Simulation summary

Compound; Space group; Functional; Compression modulus [GPa]; experimental value
TiRuO₄ (titanium ruthenium oxide); Cmmm, orthorhombic; DFT (r2SCAN); 252; -
NaCrSi₂O₆; C2/c, monoclinic; r²SCAN+U; 133; bulk modulus = 127.5 GPa (single crystal, single-crystal X-ray P-V data to 9.28 GPa)